hcp Cu (biaxially strained by +2.25% in the (10-10) plane) was studied in GFN1-xTB (tight binding), where its average volume per atom equals 14.3 Å³/atom. Measurements on unstrained Cu (Fm-3m) find a volume of 11.83 Å³/atom (diffraction).